AlFe₃ (space group Fm3̄m, No. 225)
functional: r²SCAN+rVV10
remark: doubtful: it includes the strain energy of another functional's geometry
heat of formation: -0.13 eV atom⁻¹
measured: formation enthalpy = -78 kJ/mol (assessed experimental data)

HfO₉Pb₃Sn₂ (space group P4/mmm, No. 123)
functional: PBEsol
heat of formation: -1.85 eV atom⁻¹

AlGaLi₂O₄ (space group Pc, No. 7)
functional: r2SCAN
remark: doubtful: it includes the strain energy of another functional's geometry
heat of formation: -2.62 eV atom⁻¹

Co₂Fe₂MnNi₇ (space group Pmmm, No. 47)
functional: PET-OMat-S (machine-learned potential)
heat of formation: -0.07 eV atom⁻¹

GeO₈Si₃ (space group P312, No. 149)
functional: PBE+D3
remark: doubtful: it includes the strain energy of another functional's geometry
heat of formation: -2.35 eV atom⁻¹

N₂TaZr (space group P6̄m2, No. 187)
functional: revPBE
remark: doubtful: it includes the strain energy of another functional's geometry
heat of formation: -1.09 eV atom⁻¹

Ba₂O₆SnZr (space group Fm3̄m, No. 225)
functional: r2SCAN
heat of formation: -3.06 eV atom⁻¹

SrMgS2 (space group R-3m)
functional: PBEsol
heat of formation: -1.79 eV atom⁻¹

In₂NSb (space group P3m1, No. 156)
functional: PBEsol
heat of formation: 0.16 eV atom⁻¹

Hf5Nb3 (space group Pm)
functional: r2SCAN
remark: doubtful: it includes the strain energy of another functional's geometry
heat of formation: 0.19 eV atom⁻¹

Cu₂Mg₃O₅ (space group I4/mmm, No. 139)
functional: PBE
heat of formation: -1.86 eV atom⁻¹

TaNbN2 (space group Imm2)
functional: rVV10
heat of formation: -1.16 eV atom⁻¹